Task: estimate the MS-PBEl result for Al$_{3}$NiRu$_{2}$ (P4/mmm, tetragonal).
Answer: DOS within ~0.2 eV of E$_{F}$ 0.541 states/eV per atom

Task: estimate the HISS result for cubic BaSi$_{2}$ (biaxial ε$_{∥}$ = -1%, (111) plane).
Answer: average volume per atom 24.7 A^3/atom
When unstrained BaSi2 (P-3m1) is measured, the volume is 25.20 Å³/atom (diffraction).

Task: estimate the hybrid DFT (HSE06) result for ScAuAg (P4/mmm).
Answer: average volume per atom 18.5 A^3/atom

Task: estimate the MS1 result for ScKSe$_{2}$ (R$\bar{3}$m, rhombohedral).
Answer: calculated E$_{g}$ (direct) 2.576 eV

Task: estimate the hybrid DFT (HSE06) result for chalcopyrite AlCuSe$_{2}$ (ε_[110] = +2.25%, uniaxial).
Answer: average volume per atom 22.1 A^3/atom
In experiments on unstrained AlCuSe2 (I-42d), the volume is 21.54 Å³/atom (diffraction).

Task: estimate the DFT (r2SCAN) result for Ga$_{2}$Al$_{2}$AsBi$_{3}$ (P3m1, trigonal) (at the lattice parameters of Ga$_{2}$Al$_{2}$AsSb$_{3}$).
Answer: min. optical phonon freq. at Γ (imag. as negative) 24.49 cm^-1

Task: estimate the DFT (PBEsol) result for NiZrGe (P4/nmm, tetragonal).
Answer: bulk modulus 159 GPa

Q: What does DFT (LDA) give for Zn$_{2}$AgMg (P4/mmm, tetragonal) (at the lattice parameters of MgPdZn$_{2}$)?
A: The DOS within ~0.2 eV of E$_{F}$ is 0.289 states/eV per atom and the average electron speed at the Fermi level is 11.56 10⁵ m/s.

Task: estimate the WC result for Zr$_{4}$CO$_{3}$ (P2/m, monoclinic).
Answer: average volume per atom 12.2 A^3/atom

Task: estimate the r2SCAN+D3(BJ) result for GaScInB$_{2}$N$_{5}$ (Cm, monoclinic).
Answer: average volume per atom 9.9 A^3/atom

Task: estimate the DFT (r2SCAN) result for Ti3ReNi2 (P4/mmm) (+1.5% uniaxial strain along [100]).
Answer: c lattice constant 8.708 Å, calculated density 8.826 g/cm³, mean nearest-neighbour distance 2.616 Å, shortest bond length from Ni to its first coordination sphere 2.586 Å, largest Ni–ligand distance in the first coordination shell 3.137 Å and avg. transverse strain ε$_{T}$ -0.533 %

Q: What does r2SCAN+rVV10 give for Mn$_{4}$HgS$_{2}$Te$_{3}$ (R3m, rhombohedral) (at the lattice parameters of HgZn$_{4}$S$_{2}$Te$_{3}$)?
A: The magnetic moment per atom is 1.99 μB/atom.

Task: estimate the rVV10 result for TlCaSCl (R3m, rhombohedral).
Answer: highest Gamma-point phonon wavenumber of the calculated cell 251.2 cm^-1

Task: estimate the DFT (PBEsol) result for AlGaHf$_{2}$ (Fm$\bar{3}$m, cubic).
Answer: DOS within ~0.2 eV of E$_{F}$ 1.048 states/eV per atom and average electron speed at the Fermi level 4.371 10⁵ m/s

Task: estimate the HISS result for SnFe$_{6}$Si (P4/mmm, tetragonal) (remark: doubtful: the run may have ended in a false, metastable or unconverged electronic or spin state).
Answer: DOS within ~0.2 eV of E$_{F}$ 0.303 states/eV per atom and spin polarisation near the Fermi level -41.38 %

Task: estimate the r2SCAN+rVV10 result for Ni$_{2}$Te (Cmcm, orthorhombic) (biaxial ε$_{∥}$ = +1.5%, (010) plane).
Answer: min. optical phonon freq. at Γ (imag. as negative) 78.92 cm^-1